Benchmark for KZn(BH4)3 (R3)

Volume. Calculations give 11.45 Å³/atom with r²SCAN and 10.85 Å³/atom with r2SCAN+rVV10. In the lab it is 10.85 Å³/atom (100 K, diffraction).